Calculated properties

compound & space group & system & theory & remark & result & expt. \\
\hline
In$_4$Rh$_3$ & R$\bar{3}$m & neutral Rh vacancy (V$_\text{Rh}$) (14-fold site), 28-site supercell & BEEF-vdW & - & average DOS within approximately ±0.4 eV of the Fermi level 0.483 states/eV per atom & - \\
ordered Sc$_{0.25}$In$_{0.25}$Ga$_{0.5}$N & C2/m & - & PBEsol & - & V/N 10.6 Å3/atom & - \\
Ag$_6$Sr$_2$Ba & P6/mmm & (10$\bar{1}$0) slab, 14.2 Å thick layer & HSE06 & doubtful: it includes the strain energy of another functional's geometry & surface energy γ 0.62 J/m2 & - \\
AgBr3 & R-3m & - & r2SCAN & - & V/N 31.3 Å3/atom & - \\
NbCu$_3$S$_3$Se & R3m & Mg at the Cu position (Mg$_\text{Cu}$), substitution level 1/12 & r2SCAN & - & total magnetic moment per cell 1 Bohr magnetons; largest local spin magnetic moment μ$_{spin}$ 0.286 Bohr magnetons & - \\
HfPd6Ag & P4/mmm & Au substituting for Ag, 1 in 4 & HSE12s & - & average DOS within approximately ±0.4 eV of the Fermi level 0.466 states/eV per atom & - \\
Al$_3$Fe$_4$ & I4/mmm & (001) slab, 9.8 Å thick layer & PBEsol+DMFT & - & largest lasting magnetic moment of any d shell in the paramagnetic regime 1.556 Bohr magnetons; largest instantaneous d-electron local moment 2.204 Bohr magnetons; mass enhancement factor 3.789 & - \\
SrP$_2$ & P2$_1$/c & (001) slab, 5.9 Å thick layer & PBEsol & - & surface energy γ 0.58 J/m2 & - \\
silver copper sulfide (AgCuS) & Pnma & - & PET-OMat-S (machine-learned potential) & - & formation energy from the elements -0.11 eV/atom & - \\
InSiO3 & P-31m & (11-20) surface, 4.8 Å film & HISS & doubtful: it includes the strain energy of another functional's geometry & surface energy γ 0.91 J/m2 & - \\
NiNbSi & Pnma & - & PET-OMat-S (machine-learned potential) & - & formation energy from the elements -0.73 eV/atom & - \\
CaTl2Br4 & C2/m & - & HSE06 & - & theoretical E$_g$^dir 4.428 eV & - \\
GaSrSi & P$\bar{6}$m2 & - & r2SCAN+rVV10 & - & V/N 23.6 Å3/atom & - \\
Ti$_4$SiBi$_2$ & I4/mcm & - & r2SCAN+SOC & - & theoretical energy band gap 0.00 eV & - \\
Ni$_3$PdCo$_4$ & C2/m & (010) slab, 6.3 Å thick layer & PBEsol & - & magnetic moment 1.20 μB/atom & - \\
ScY$_4$Se$_4$ & I4/m & - & vdW-DF3-opt1 & - & average DOS within approximately ±0.4 eV of the Fermi level 0.664 states/eV per atom & - \\
K$_2$B$_2$Se$_7$ & P$\bar{1}$ & neutral B on the Se site (B$_\text{Se}$) (site 3 of 4), 44-site supercell & HSE06 & - & largest displacement magnitude among host-lattice atoms 0.260 Å & - \\
IrZr & P2$_1$/m & neutral Zr on the Ir site (Zr$_\text{Ir}$) (14-fold site), 32-atom host supercell, Ir-rich regime & PET-OMAD-S (machine-learned potential) & - & formation enthalpy 3.96 eV & - \\
RbKAlF5 & Pmmm & neutral Rb interstitial, 32-atom cell & HSE06 & - & theoretical widest band gap in the vicinity of the Fermi level 8.178 eV; theoretical E$_{LUMO}$ − E$_{HOMO}$ 0.000 eV & - \\
HfY$_2$O$_5$ & Cmcm & (001) slab, 5.4 Å thick layer & HSE06@PBE & - & theoretical energy band gap 3.93 eV & - \\
Ag$_4$Pt$_5$ & I4/mmm & (100) slab, 8.5 Å thick layer & r2SCAN & - & average nearest-neighbor distance 2.727 Å; vertical distance between the film's topmost and bottommost nuclei 7.397 Å; shortest interatomic distance d$_{min}$ 2.649 Å & - \\
SnIn$_2$SrO$_6$ & R3 & Ga at the Sn position (Ga$_\text{Sn}$), substitution level 1/4 & SevenNet-0 (machine-learned potential) & - & substitution energy E$_{sub}$ 1.02 eV & - \\
K2CdGeSe4 & I-4 & (100) surface, 7.5 Å film & PBEsol & - & E$_{vac}$ − E$_{VBM}$ 5.26 eV & - \\
barium metasilicate (BaSiO$_3$) & R$\bar{3}$m & - & SCAN+rVV10 & - & formation energy from the elements -3.13 eV/atom & BaSiO3 (P212121): formation enthalpy -1623 kJ/mol, or -3.365 eV/atom (tabulated standard value) \\